Simulation summary

GaAs (gallium monoarsenide)
functional: GFN1-xTB (tight binding)
mean atomic volume: 24 Å3/atom
lab value: volume = 22.59 Å³/atom (diffraction)

zinc-blende ZnS
functional: GW (G₀W₀@PBE)
calculated bandgap energy: 3.4 eV
lab value: band gap = 3.8 eV (cubic, single crystal)